DFT results

In the lab, AuGa2 (Fm-3m) shows a volume of 18.57 Å³/atom (diffraction).
Task: estimate the WC result for AuGa2 in Fm-3m, cubic.
Answer: atomic volume 18.9 Å^3/atom

In experiments on Bi (R-3m), the volume is 35.38 Å³/atom (diffraction).
Q: What does rSCAN give for rhombohedral bismuth in R-3m, rhombohedral?
A: The atomic volume is 36.8 Å^3/atom.

Q: What does GGA-PBE give for WCrGe2Si2 in Amm2, orthorhombic ((001)-plane biaxial strain: +1%)?
A: The atomic volume is 14.1 Å^3/atom.

Task: estimate the GGA-PBE result for Tb5Co2Pb in I4/mcm, tetragonal.
Answer: atomic volume 25.1 Å^3/atom

Task: estimate the PET-OMat-S (machine-learned potential) result for Ba2BiTaS6 in R-3, rhombohedral.
Answer: atomic volume 26.7 Å^3/atom

Task: estimate the GGA-PBEsol result for ZrTi2N3 in P-3m1 (at 2.5 GPa).
Answer: atomic volume 10.0 Å^3/atom

Task: estimate the GGA-PBEsol result for Zr2Ni2In in P4/mbm, tetragonal.
Answer: atomic volume 16.7 Å^3/atom

Q: What does PET-MAD-S 1.6 (machine-learned potential) give for Bi2Se in I41/amd (+1.5% uniaxial strain along [001])?
A: The atomic volume is 32.2 Å^3/atom.

Task: estimate the PBE+U result for TlFeTiO4 in Pnma, orthorhombic.
Answer: atomic volume 13.2 Å^3/atom

Task: estimate the PET-OMAD-S (machine-learned potential) result for SiSn in Cm (+1% biaxial strain in the (010) plane).
Answer: atomic volume 27.0 Å^3/atom

Task: estimate the WC result for WMoO6 in P21, monoclinic ((001)-plane biaxial strain: +2.4%).
Answer: atomic volume 14.0 Å^3/atom

Q: What does MACE-MPA-0+D3(BJ) (machine-learned potential) give for CdMgTe2 in P3m1, trigonal?
A: The atomic volume is 34.2 Å^3/atom.

In experiments on unstrained Sr2ZnN2 (I4/mmm), the volume is 19.24 Å³/atom (diffraction).
Q: What does GGA-PBEsol give for Sr2ZnN2 in I4/mmm, tetragonal ((001)-plane biaxial strain: +1%)?
A: The atomic volume is 18.8 Å^3/atom.

Q: What does PET-OMAD-S (machine-learned potential) give for BST50 (BaSrTi2O6) in Amm2, orthorhombic ([010] axis strained uniaxially by +3%)?
A: The atomic volume is 12.4 Å^3/atom.

Task: estimate the PET-MAD-S 1.6 (machine-learned potential) result for ScAl3O6 in P-3m1, trigonal ((0001)-plane biaxial strain: -2%).
Answer: atomic volume 9.5 Å^3/atom

Q: What does MACE-MPA-0 (machine-learned potential) give for Mg5SeTe4 in R3m?
A: The atomic volume is 32.7 Å^3/atom.

In the lab, GaP (F-43m) shows a volume of 20.24 Å³/atom (diffraction).
Q: What does GGA-PBE give for wurtzite GaP in P63mc?
A: The atomic volume is 20.9 Å^3/atom.

Q: What does MACE-MPA-0 (machine-learned potential) give for KLaZr2O6 in Pmm2, orthorhombic?
A: The atomic volume is 14.8 Å^3/atom.

In experiments on ZnS (P63mc), the volume is 19.81 Å³/atom (diffraction).
Task: estimate the GGA-PBEsol result for hexagonal zinc sulphide.
Answer: atomic volume 19.3 Å^3/atom

Task: estimate the PET-MAD-S 1.6+D3(BJ) (machine-learned potential) result for Ga2AlB3N6 in Amm2, orthorhombic.
Answer: atomic volume 11.8 Å^3/atom

Task: estimate the r²SCAN result for Pd2TeSeS2 in Pc, monoclinic.
Answer: atomic volume 23.1 Å^3/atom

Task: estimate the MACE-MPA-0 (machine-learned potential) result for Cu2SnGeO6 in R3, rhombohedral (under 4 GPa).
Answer: atomic volume 10.7 Å^3/atom

Task: estimate the GGA-PBEsol result for Ga4PbSi in R3m, rhombohedral ([0001] axis strained uniaxially by +2%).
Answer: atomic volume 20.9 Å^3/atom

In the lab, MoN (P63mc) shows a volume of 10.01 Å³/atom (diffraction).
Q: What does GGA-PBEsol give for WC-type molybdenum mononitride?
A: The atomic volume is 9.9 Å^3/atom.

Task: estimate the PET-MAD-S 1.6 (machine-learned potential) result for CsRbBiTlCl6 in F-43m, cubic.
Answer: atomic volume 36.8 Å^3/atom

Q: What does GGA-PBEsol give for ScTaV2Re2 in Imm2, orthorhombic (under 8 GPa)?
A: The atomic volume is 15.2 Å^3/atom.

In experiments on unstrained Cs2HgO2 (I4/mmm), the volume is 27.46 Å³/atom (diffraction).
Task: estimate the GGA-PBEsol result for Cs2HgO2 in I4/mmm, tetragonal ((001)-plane biaxial strain: +1%).
Answer: atomic volume 28.8 Å^3/atom

Task: estimate the PET-MAD-S 1.6 (machine-learned potential) result for CoNiGeSi in P21, monoclinic.
Answer: atomic volume 11.5 Å^3/atom

Task: estimate the GGA-PBE result for NaLiCu2O4 in P-1 (+1% biaxial strain in the (010) plane).
Answer: atomic volume 11.2 Å^3/atom

Q: What does MEAM (force field) give for MnFe2 in Cmmm, orthorhombic ((001)-plane biaxial strain: +1.5%)?
A: The atomic volume is 12.1 Å^3/atom.

Q: What does GGA-PBE give for SrHF in F-43m?
A: The atomic volume is 16.9 Å^3/atom.

Task: estimate the MACE-MPA-0 (machine-learned potential) result for HfZr2TiO8 in I-42m (-2% biaxial strain in the (110) plane).
Answer: atomic volume 11.2 Å^3/atom